DFT results

With PET-MAD-S 1.6 (machine-learned potential), we obtain for Y₂ZnIn (space group Amm2) (remark: without LO-TO splitting) a highest optical phonon frequency at Γ of 179 1/cm.

Calculations on Ta2SnO6 (space group C2/c) (-3% biaxial strain in the (010) plane) with HSE yield a calculated E_gap of 2.90 eV.

Calculations on Pd₅SnAs₂ (space group Immm) with GGA-PBEsol yield an atomic volume of 16.6 Å3/atom.

Calculations on Hg₃Cd₂Se₅ (space group R-3m) with r²SCAN (remark: doubtful: the average over energy may be far from the value at the Fermi level itself, and can even change the other way) yield a near-Fermi-level density of states (DOS, window half-width ≈ 0.2 eV) of 0.402 states/eV per atom.

Calculations on HfPd3Si5 (space group Imm2) with mBEEF yield an E_form of -0.29 eV per atom.

Calculations on C₁₄H₁₂F₁₂I₂N₂ (space group P-1) (external pressure of 2 GPa) with HSE06+D3(BJ) yield a calculated minimum direct band gap of 5.199 eV.

With MACE-MPA-0 (machine-learned potential), we obtain for Mn₂STe (space group I-42d) (remark: not the ground state) a lowest ω_opt(Γ) (< 0 if imaginary) of 58.28 1/cm.

Calculations on RuCo₆Ni (space group P4/mmm) with r²SCAN yield a stiffness matrix element C13 of 187.5 GPa, a stiffness matrix element C33 of 262.9 GPa, a stiffness matrix element C44 of 141.9 GPa, a largest on-site spin moment of 2.028 μ_B, a Poisson's ratio from the Hill-averaged bulk and shear moduli of 0.322 and an isotropic aggregate V_P of 5.852 km s⁻¹.

Calculations on Ge₂STe (space group Pmc2₁) with SevenNet-l3i5 (machine-learned potential) (remark: doubtful: it relaxed to a cell whose proportions differ from the given one's by over 8%) yield an E_form of -0.13 eV per atom.

Calculations on CuInI₄ (space group C2/m) with r2SCAN+rVV10 (remark: doubtful: it includes the strain energy of another functional's geometry) yield an E_form of -0.67 eV per atom.

With GGA-PBEsol, we obtain for Nd2MnIr4As3 (space group P-4m2) (remark: doubtful) a near-Fermi-level density of states (DOS, window half-width ≈ 0.2 eV) of 1.435 states/eV per atom, a spin polarisation of the electronic states near the Fermi level of 61.39 % and a largest on-site spin moment of 3.167 μ_B.

Calculations on La3Ag2NiGa2Sn (space group Ima2) with r²SCAN yield a theoretical density of 7.533 g/cm³, an average nearest-neighbour interatomic distance of 2.865 angstrom, a unit-cell parameter a of 8.421 angstrom, a length of lattice vector b of 13.19 angstrom and a lattice parameter c of 7.533 angstrom.

With HSE, we obtain for K₄Na₂SbBi (space group P-6m2) (ε_[1-100] = -1.2%, uniaxial) a unit-cell parameter a of 5.628 angstrom, a lattice parameter c of 11.15 angstrom, a theoretical density of 2.873 g/cm³, an average nearest-neighbour interatomic distance of 3.446 angstrom, a shortest bond length from Na to its first coordination sphere of 3.232 angstrom and a longest center-to-vertex distance in the Na coordination polyhedron of 3.277 angstrom.

With r2SCAN+SOC, we obtain for Au₃Cu (space group Pmmn) a near-Fermi-level density of states (DOS, window half-width ≈ 0.2 eV) of 0.301 states/eV per atom.

Calculations on Ti₃Ir₂NiGa₂Al (space group Amm2) with SevenNet-0 (machine-learned potential) yield a Voigt–Reuss–Hill shear modulus of 29.53 GPa, a Young's modulus E in the Hill approximation of 82.81 GPa, a Poisson's ratio from the Hill-averaged bulk and shear moduli of 0.402, an isotropic aggregate V_P of 4.390 km s⁻¹, a transverse wave speed c_T in a polycrystalline solid of 1.774 km s⁻¹ and a θ_D^el of 243.5 K.

With revTPSS, we obtain for Ag₃P₁₁ (space group Cm) (external pressure of 1.5 GPa) a calculated minimum direct band gap of 1.194 eV.

With AM05, we obtain for Pb₃Ge₂Sn (space group I-4m2) a calculated E_gap of 0.00 eV.

Calculations on Mg2Y3Al (space group P-3m1) with r²SCAN yield a stiffness matrix element C33 of 125.6 GPa, a stiffness matrix element C44 of 30.02 GPa, a Poisson's ratio from the Hill-averaged bulk and shear moduli of 0.226, an isotropic aggregate V_P of 5.191 km s⁻¹, a transverse wave speed c_T in a polycrystalline solid of 3.089 km s⁻¹ and a θ_D^el of 343.9 K.

Calculations on Ir2CoPt (space group P4mm) (spins up-up-down-down) with GGA-PBEsol yield a near-Fermi-level density of states (DOS, window half-width ≈ 0.4 eV) of 1.265 states/eV per atom and a largest on-site spin moment of 1.314 μ_B.

Calculations on Mo₃Ir₂ (space group P4/mmm) with LDA (remark: doubtful: it includes the strain energy of another functional's geometry) yield an E_form of -0.18 eV per atom.

With MACE-MPA-0 (machine-learned potential), we obtain for Lu₂C₂N₄O (space group C2/c) an E_form of -1.29 eV per atom.

With GGA-PBEsol, we obtain for CoAu₆In₂ (space group C2/m) a net spin moment of 0.16 Bohr magnetons per atom.

With DSH, we obtain for Sr2PdH4 (space group I4/mmm) a calculated minimum direct band gap of 2.282 eV.

Calculations on C₂H₅N₁₁O₂ (space group P-1) (external pressure of 3 GPa) with HSE06+D3 yield a unit-cell parameter a of 6.807 angstrom, a length of lattice vector b of 7.014 angstrom, a lattice parameter c of 8.425 angstrom, a theoretical density of 1.945 g/cm³, an average nearest-neighbour interatomic distance of 1.188 angstrom and a shortest bond length from N to its first coordination sphere of 1.027 angstrom. Experiment gives C2H5N11O2 (P-1) a = 7.108, b = 7.304, c = 8.78 Å (single crystal, 153 K, single-crystal X-ray diffraction, on the paper's own axes).

Calculations on C₂H₄N₂O₂ (space group P2₁/c) (external pressure of 1.5 GPa) with HSE06+D3 yield an atomic volume of 8.2 Å3/atom. In the lab, C2H4N2O2 (P21/c) at ambient pressure shows a volume of 9.30 Å³/atom (diffraction).

With GGA-PBEsol, we obtain for Ru₅Pt₂Ni (space group R-3m) a net spin moment of 0.11 Bohr magnetons per atom.

Calculations on Hf₃Ti₂S₅Se₅ (space group Cm) ((010)-plane biaxial strain: -1%) with r2SCAN+D3(BJ) yield an E(ε) − E(0) of 1.329 meV/atom and a direction-averaged in-plane stress σ_ip (positive for tension) of -0.960 GPa.

Calculations on Mn₅Ni (space group Amm2) with LDA (remark: doubtful: it includes the strain energy of another functional's geometry) yield an E_form of -0.04 eV per atom.

With HSE, we obtain for Al₄Co₅ (space group I4/mmm) (fixed Fe₄Co₅ cell) (remark: doubtful) a spin polarisation of the electronic states near the Fermi level of 41.94 %.

Calculations on SrCaNi₄F₁₂ (space group C2/m) ((001)-plane biaxial strain: +1%) with HSE yield a largest on-site spin moment of 1.792 μ_B, an E(ε) − E(0) of 0.659 meV/atom and a direction-averaged in-plane stress σ_ip (positive for tension) of 1.020 GPa.

With r²SCAN, we obtain for Ca₂Cu₂PAs (space group P-6m2) an E_form of -0.96 eV per atom.

Calculations on Cs2Hg2Te3 (space group C2/m) with GGA-PBEsol (remark: without LO-TO splitting) yield a highest optical phonon frequency at Γ of 142 1/cm.